Simulation summary

MnFe5Si2 (No. 115) was studied in DFT (r2SCAN) (remark: doubtful: it relaxed to a cell whose proportions differ from the given one's by over 8%), where its calculated bandgap energy equals 0.00 eV. CdMgTe2 (No. 115) was studied in DD-RSH-CAM, where its calculated bandgap energy equals 2.65 eV. Al5AgIrY (No. 12) (+2% uniaxial strain parallel to [010]) was studied in DFT (r2SCAN), where its calculated bandgap energy equals 0.00 eV. Within DFT-LDA, C4H8N2O2Se (P-1) (at 3 GPa) is found to have a calculated bandgap energy of 2.09 eV. Within TASK, HfAg2TeO6 (No. 225) is found to have a calculated bandgap energy of 3.20 eV. Sn2MoS5Se (No. 156) was studied in HSEsol, where its calculated bandgap energy equals 0.00 eV. MoW3S8 (No. 44) (4 GPa) was studied in hybrid DFT (HSE06), where its calculated bandgap energy equals 1.27 eV. Measurements on Mo0.25W0.75S2 (alloy, P63/mmc) find a band gap of 2.27 eV (1 layer, 300 K, scanning tunnelling spectroscopy). Within hybrid DFT (HSE06), AlIn2P2Sb (No. 164) is found to have a calculated bandgap energy of 0.00 eV. Within r2SCAN0, lead monosulfide (No. 186) (ε_biax = +2% in the (0001) plane, all other strains zero) is found to have a calculated bandgap energy of 1.61 eV. In the lab, unstrained PbS (phase not stated) shows a band gap of 0.41 eV (direct, bulk). Na2PtC6N6 (P-31m) was studied in GW (G0W0@HSE06), where its calculated bandgap energy equals 9.53 eV. Within hybrid DFT (HSE06), Zn4RuY (No. 216) is found to have a calculated bandgap energy of 0.00 eV. Pb2Pd2Sr (No. 129) (lattice fixed to that of SrPd2Sn2) was studied in HISS, where its calculated bandgap energy equals 0.00 eV.